KLaFe(CN)6 (P-31c): calculated and measured properties

### Volume
| source | value | notes |
|---|---|---|
| DFT (r2SCAN) | 18.25 Å³/atom | calculated |
| expt. | 18.24 Å³/atom | 150 K, diffraction |